Within HSE06 (with r²SCAN's spin-orbit coupling added), Sr4SnTe5 in Imm2 (gap: HSE06, wavelength: 589, thickness: 500) is found to have a theoretical fundamental gap including spin–orbit effects of 1.14 eV and a theoretical Eg^dir − Eg (with SOC) of 0.00 eV. Within derived from HSE06 and from r²SCAN's bands with HSE06's correction to the gap (with spin-orbit coupling), AlAuTe₂ in Ibam, No. 72 (temperature: 300, carriers: electrons, doping: 19) is found to have a theoretical fundamental gap including spin–orbit effects of 1.45 eV. Be₂S₃Zn in Imm2, No. 44 (temperature: 300, bands: hse06, carriers: holes, doping: 19) was studied in derived from HSE06 and from r²SCAN's bands fitted to HSE06's (with spin-orbit coupling), where its theoretical fundamental gap including spin–orbit effects equals 3.98 eV. NaScS2 in R-3m (temperature: 300, bands: hse06, carriers: holes, doping: 19) was studied in derived from HSE06 and from r²SCAN's bands fitted to HSE06's (with spin-orbit coupling), where its theoretical fundamental gap including spin–orbit effects equals 2.70 eV. Ga2Al4O9 in C2/c (temperature: 300, bands: hse06, carriers: holes, doping: 19) was studied in derived from HSE06 and from r²SCAN's bands fitted to HSE06's (with spin-orbit coupling), where its theoretical fundamental gap including spin–orbit effects equals 6.27 eV. Within derived from HSE06 and from r²SCAN's bands with HSE06's correction to the gap (with spin-orbit coupling), RbSe₂Sm in R3̄m, No. 166 (remark: 4f levels left out) is found to have a theoretical fundamental gap including spin–orbit effects of 2.49 eV. HgO₂Sr in R3̄m, No. 166 (temperature: 300, bands: hse06, carriers: holes, doping: 19) was studied in derived from HSE06 and from r²SCAN's bands fitted to HSE06's (with spin-orbit coupling), where its theoretical fundamental gap including spin–orbit effects equals 3.98 eV. Ba₃GeMgN₄ in Pnna, No. 52 was studied in derived from HSE06 and from r²SCAN's bands fitted to HSE06's (with spin-orbit coupling), where its theoretical fundamental gap including spin–orbit effects equals 2.37 eV. Within derived from HSE06 and from r²SCAN's bands with HSE06's correction to the gap (with spin-orbit coupling), O₃Rb₂Sn₂ in R3̄m, No. 166 is found to have a theoretical fundamental gap including spin–orbit effects of 1.70 eV. Within r²SCAN's bands with HSE06's correction to the gap (with spin-orbit coupling), Lu2O2Se in P-3m1 (temperature: 300, carriers: electrons, doping: 19) is found to have a theoretical fundamental gap including spin–orbit effects of 2.85 eV. Within DFT-HSE06, B₄CaO₁₂Ta₂ in P1̄, No. 2 is found to have a theoretical fundamental gap including spin–orbit effects of 5.62 eV. Within r²SCAN's bands with HSE06's correction to the gap (with spin-orbit coupling), HI₂La in P6₃/mmc, No. 194 (temperature: 300, carriers: holes, doping: 19) is found to have a theoretical fundamental gap including spin–orbit effects of 3.89 eV. H₂I₂Th in P3̄m1, No. 164 (temperature: 300, carriers: holes, doping: 19) was studied in derived from HSE06 and from r²SCAN's bands with HSE06's correction to the gap (with spin-orbit coupling), where its theoretical fundamental gap including spin–orbit effects equals 2.62 eV. BrClSi in P2₁/m, No. 11 (temperature: 300, carriers: holes, doping: 19) was studied in r²SCAN's bands with HSE06's correction to the gap (with spin-orbit coupling), where its theoretical fundamental gap including spin–orbit effects equals 2.65 eV. Within r²SCAN's bands with HSE06's correction to the gap (with spin-orbit coupling), PbSb2O6 in P-31m (temperature: 300, carriers: holes, doping: 19) is found to have a theoretical fundamental gap including spin–orbit effects of 3.23 eV. In experiments on it, the band gap is 3.54 eV (powder, UV-vis diffuse reflectance). lead magnoniobate in Cmmm, No. 65 (gap: HSE06, wavelength: 589, thickness: 500) was studied in HSE06, changed by as much as spin-orbit coupling changes PBE's, where its theoretical fundamental gap including spin–orbit effects equals 3.00 eV. Experimentally, Pb3MgNb2O9 (alloy, Pm-3m) has a band gap of 3.41 eV (spectroscopic ellipsometry). Within r²SCAN's bands with HSE06+D3's correction to the gap (with spin-orbit coupling), CaHI in P4/nmm is found to have a theoretical fundamental gap including spin–orbit effects of 3.74 eV. LiCu2VO4 in I-42m (temperature: 900, carriers: electrons, doping: 19) was studied in r²SCAN's bands with HSE06's correction to the gap (with spin-orbit coupling), where its theoretical fundamental gap including spin–orbit effects equals 2.14 eV. Within derived from HSE06 and from r²SCAN's bands fitted to HSE06's (with spin-orbit coupling), GeSSe in Cc, No. 9 (temperature: 300, bands: hse06, carriers: holes, doping: 19) is found to have a theoretical fundamental gap including spin–orbit effects of 3.10 eV. MgHgO2 in P63/mmc (temperature: 300, bands: hse06, carriers: holes, doping: 19) was studied in derived from HSE06 and from r²SCAN's bands fitted to HSE06's (with spin-orbit coupling), where its theoretical fundamental gap including spin–orbit effects equals 3.16 eV. Within derived from HSE06 and from r²SCAN's bands fitted to HSE06's (with spin-orbit coupling), As₃ClGa₄S in Pmn2₁, No. 31 (temperature: 300, bands: hse06, carriers: electrons, doping: 19) is found to have a theoretical fundamental gap including spin–orbit effects of 1.48 eV. Within derived from HSE06+D3 and from r²SCAN's bands fitted to HSE06's (with spin-orbit coupling), Li2Ca2Se3 in R-3m (temperature: 300, bands: hse06, carriers: holes, doping: 19) is found to have a theoretical fundamental gap including spin–orbit effects of 3.29 eV. BCuSe₂ in P4̄m2, No. 115 (temperature: 300, carriers: holes, doping: 19) was studied in r²SCAN's bands with HSE06's correction to the gap (with spin-orbit coupling), where its theoretical fundamental gap including spin–orbit effects equals 1.27 eV. BaYAgTe3 in Cmcm (gap: HSE06, wavelength: 589, thickness: 500) was studied in HSE06 (with r²SCAN's spin-orbit coupling added), where its theoretical fundamental gap including spin–orbit effects equals 1.13 eV and its theoretical Eg^dir − Eg (with SOC) equals 0.36 eV. bismuth sulphide in P3̄m1, No. 164 (temperature: 300, bands: hse06, carriers: electrons, doping: 19) was studied in derived from HSE06 and from r²SCAN's bands fitted to HSE06's (with spin-orbit coupling), where its theoretical fundamental gap including spin–orbit effects equals 0.76 eV. Measurements on Bi2S3 (phase not stated) find a band gap of 1.3 eV (direct, approximate). Ca₁₃Mg₈O₄₂Te₇ in R3, No. 146 was studied in DFT-HSE06, where its theoretical fundamental gap including spin–orbit effects equals 5.01 eV. Within HSE06 (with r²SCAN's spin-orbit coupling added), CdCsSe₃Y in Cmcm, No. 63 (gap: HSE06, wavelength: 589, thickness: 500) is found to have a theoretical fundamental gap including spin–orbit effects of 3.00 eV and a theoretical Eg^dir − Eg (with SOC) of 0.00 eV. Measurements on CdCsSe3Y (Cmcm) find an optical gap of 2.54 eV (for light along the 11.1 Å axis, at an unstated temperature, by optical absorption, on a single crystal). Within derived from HSE06 and from r²SCAN's bands fitted to HSE06's (with spin-orbit coupling), Be₄O₇W in F4̄3m, No. 216 is found to have a theoretical fundamental gap including spin–orbit effects of 4.01 eV. AlO₄W in C2/m, No. 12 (gap: HSE06, wavelength: 589, thickness: 500) was studied in HSE06 (with r²SCAN's spin-orbit coupling added), where its theoretical fundamental gap including spin–orbit effects equals 2.33 eV and its theoretical Eg^dir − Eg (with SOC) equals 0.04 eV. KNbN2 in I-42d (temperature: 300, bands: hse06, carriers: holes, doping: 19) was studied in derived from HSE06 and from r²SCAN's bands fitted to HSE06's (with spin-orbit coupling), where its theoretical fundamental gap including spin–orbit effects equals 3.18 eV. Be₂PdS₃ in P4₂/mmc, No. 131 (temperature: 300, bands: hse06, carriers: holes, doping: 19) was studied in derived from HSE06 and from r²SCAN's bands fitted to HSE06's (with spin-orbit coupling), where its theoretical fundamental gap including spin–orbit effects equals 2.52 eV. Within r²SCAN's bands with HSE06's correction to the gap (with spin-orbit coupling), NaLiS in P4/nmm (temperature: 300, carriers: holes, doping: 19) is found to have a theoretical fundamental gap including spin–orbit effects of 4.17 eV.